Within DFT (PBEsol), BeZnS2 (space group P3m1) (remark: without LO-TO splitting) is found to have a maximum zone-center phonon frequency (no LO-TO splitting) of 567 1/cm.
Cu3AsS4 (space group I-42m) (lattice fixed to that of Cu3SbS4) was studied in DFT (r2SCAN), where its D(E) averaged from about 0.2 eV below to about 0.2 eV above E_F equals 0.124 states/eV per atom.
Within DFT (r2SCAN), rutile-type RuO2 (+2.25% axial strain in the [110] direction) is found to have a D(E) averaged from about 0.2 eV below to about 0.2 eV above E_F of 0.523 states/eV per atom, an intraband plasma frequency ω_p (isotropic average) of 3.479 eV, a direction-averaged ρλ of 13.02 10⁻¹⁶ Ω m², an E_strain of 7.203 meV per atom and a uniaxial normal stress (compression negative) of 9.750 GPa. When unstrained RuO2 (P42/mnm) is measured, the plasma energy is 5.22 eV (Drude term of Drude-Lorentz fit, bulk).
Within vdW-DF-C09, CuAl5 (space group P4/mmm) is found to have a D(E) averaged from about 0.2 eV below to about 0.2 eV above E_F of 0.395 states/eV per atom.
Within DFT (LDA), chalcopyrite CuInTe2 is found to have a volume of 28.6 Å3/atom. When CuInTe2 (I-42d) is measured, the volume is 29.33 Å³/atom (diffraction).
Ta2NbCN2 (space group Amm2) was studied in DFT (LDA), where its calculated energy band gap equals 0.00 eV.
Within DFT (LDA), NaSrAs (space group P-62m) is found to have a calculated min. direct gap of 0.777 eV.
antifluorite Na2Se (biaxially strained by -0.5% in the (111) plane) was studied in PBE+D3(BJ), where its volume equals 24.9 Å3/atom. Measurements on unstrained Na2Se (Fm-3m) find a volume of 26.31 Å³/atom (diffraction).
Within PET-MAD-S 1.6 (machine-learned potential), AlTaCN (space group P3m1) is found to have a lowest zone-center optical phonon frequency (negative if imaginary) of 175.2 1/cm.
Within DFT (r2SCAN), CsCl-type HfRu is found to have a total EPC strength λ of 0.105 and an electronic mean free path at T = 300 K of 51.97 nm.
Within DFT (PBEsol), scheelite-type BaMoO4 (space group I41/a) is found to have an elastic constant C44 of 27.90 GPa, a Poisson's ratio (Voigt–Reuss–Hill average) of 0.325, a longitudinal wave velocity of the polycrystalline aggregate of 4.389 km/s, a polycrystalline shear wave velocity of 2.237 km/s and an elastic-constant Debye temperature T_D of 294.1 K. As measured, it has a Debye temperature of 295 K (calorimetric, relaxation calorimetry at very low temperatures).
ordered ZnS0.5Te0.5 (space group R3m) (ε = -1.5% along [0001], all other strain components zero) was studied in GLLB-SC, where its effective mass of electrons equals 0.17 m0.
rock-salt SrO (space group Fm-3m) (+0.75% biaxial strain in the (001) plane) was studied in DFT (PBEsol), where its directionally averaged hole effective mass (harmonic mean) equals 0.822 m0, its E_strain equals 1.118 meV per atom and its half-trace of the in-plane stress tensor (compression negative) equals 1.468 GPa.
zinc-blende ZnS (space group F-43m) was studied in optB88-vdW, where its directionally averaged hole effective mass (harmonic mean) equals 0.358 m0. Experimentally, it has a hole mass of 0.59 m_e (zincblende, 300 K).
NaCl-type BaS (biaxially strained by -0.8% in the (110) plane) was studied in DFT (PBEsol), where its static dielectric constant κ equals 14.3. In experiments on unstrained BaS (Fm-3m), the static permittivity is 11.3.
L12 ZrAl3 was studied in DFT (PBE), where its calculated energy band gap equals 0.00 eV. In experiments on ZrAl3 (tetragonal, I4/mmm), the band gap is 0 eV (a metal, no gap).
body-centered cubic Na (starting from a body-centered cubic lattice) was studied in MS2, where its D(E) averaged from about 0.4 eV below to about 0.4 eV above E_F equals 0.452 states/eV per atom.
Within mBJ, ZnSiN2 (space group R-3m) (biaxially strained by +1.6% in the (0001) plane) (remark: doubtful) is found to have an effective mass of electrons of 0.45 m0.
Within mBJ, beta-NaN3 (under 2.5 GPa) is found to have an effective mass of electrons of 1.76 m0.
Within SevenNet-l3i5 (machine-learned potential), Nb2ZrTiN4 (space group P4mm) is found to have a G_VRH of 97.37 GPa, a modulus of elasticity (Hill average) of 256.5 GPa, an elastic constant C11 of 408.0 GPa, an elastic constant C12 of 259.4 GPa, an elastic constant C13 of 150.1 GPa and an elastic constant C33 of 269.1 GPa.
Within DFT (PBEsol), NaYS2 (space group R-3m) is found to have an elastic constant C44 of 26.81 GPa, a Poisson's ratio (Voigt–Reuss–Hill average) of 0.232, a longitudinal wave velocity of the polycrystalline aggregate of 5.253 km/s, a polycrystalline shear wave velocity of 3.104 km/s and an elastic-constant Debye temperature T_D of 364.9 K.
Within DFT (PBEsol), hexagonal diamond Si (space group P63/mmc) (+1.6% uniaxial strain along [11-20]) is found to have a volume of 20.2 Å3/atom. In the lab, unstrained Si (Fd-3m) shows a volume of 20.02 Å³/atom (diffraction).
Within DFT (PBE), Au3Cu (space group Pm-3m) is found to have a volume of 16.8 Å3/atom. Experiment gives it a volume of 17.07 Å³/atom (diffraction).
ordered Sc0.5Ga0.5N (space group P3m1) was studied in DFT (PBEsol), where its volume equals 12.8 Å3/atom.